Computed values

BZr2 in R-3m | DFT-r2SCAN | shear modulus G: 65 GPa | E-modulus: 166 GPa
chalcopyrite zinc germanium diarsenide, temperature: 300 | DFT-r2SCAN | LTC in the direction of easiest heat flow at 300 K from the phonon Boltzmann equation at the r2SCAN level: 20.08 W/mK | directionally averaged lattice thermal conductivity κl at 300 K for a monoisotopic composition (Peierls–Boltzmann equation, r2SCAN): 20.18 W/mK | four-phonon scattering rate of heat-carrying phonons normalized to their total rate at 300 K (Boltzmann equation, r2SCAN functional): 8.5 % | MFP below which phonons contribute 50% of κ_lat at 300 K (r²SCAN, BTE): 208.1 nm | aa component of the lattice thermal conductivity tensor at 300 K (BTE with r2SCAN force constants): 19.31 W/mK | b-axis lattice thermal conductivity at 300 K from the Boltzmann transport equation with r2SCAN: 19.31 W/mK; vs expt.: thermal conductivity = 0.11 W/(cm K) (300 K)
NiMnF6 in R-3 | Boltzmann equation in r²SCAN+U | coherence fraction κC/κL at 300 K (r2SCAN+U, BTE): 2.97 % | average frequency-normalised phonon broadening at 300 K from r2SCAN+U Boltzmann transport calculations: 1.86 %
Co2FeNi8 in C2/m | DFT-r2SCAN | bulk modulus: 216 GPa
Zr4BN in I-4m2 | DFT-r2SCAN | shear modulus G: 82 GPa | E-modulus: 204 GPa
olivine-type Mg2Se4Sn | r²SCAN+rVV10 | calculated lowest direct bandgap: 1.94 eV
Co2FeSi in Fm-3m | DFT-r2SCAN | site magnetic moment (max.): 3.10 μ_B | magnetisation μ0M: 1.59 T | modulus of the electron spin polarization P(EF): 70 %; vs expt.: ordered moment = 2.6 μB (L2_1 full Heusler, for Fe, 300 K, XMCD at L2), saturation magnetisation = 1.546 T (bulk)
As2Gd3Te in P-3m1 | DFT-r2SCAN | V/N: 27.0 Å3/atom
La3MgN in Pm-3m | DFT-PBEsol | V/N: 26.5 Å3/atom
As2Ge3P in C2/m | DFT-HSE06 | calculated lowest direct bandgap: 1.11 eV | calculated energy gap including spin-orbit interaction: 0.98 eV
As2CrTi in P-3m1 | DFT-r2SCAN | V/N: 17.1 Å3/atom
Re3N in P-6m2 | r²SCAN+rVV10 | bulk modulus: 425 GPa; vs expt.: bulk modulus = 395 GPa (hexagonal, powder, experimental bulk modulus from cited work)
spinel MgSe4Y2 | DFT-r2SCAN | enthalpy of formation: -1.99 eV/atom
MgO (magnesium monoxide) in Pm-3m | PBE0 | net spin moment: 0.00 Bohr magnetons per atom
BaBi2O6 in P-31m | DFT-HSE06 | net spin moment: 0.00 Bohr magnetons per atom
Sc2CoGa8 in P4/mmm, start: r²SCAN | G0W0@r²SCAN | G0W0 electron lifetime at 2 eV: 12.1 fs | hot-electron inelastic mean free path at 2 eV calculated with G0W0: 4.3 nm | G0W0 hole lifetime at 2 eV: 6.7 fs | hot-hole inelastic mean free path λh at 2 eV from one-shot GW: 2.5 nm | hot-electron inelastic mean free path at 5 eV calculated with G0W0: 1.0 nm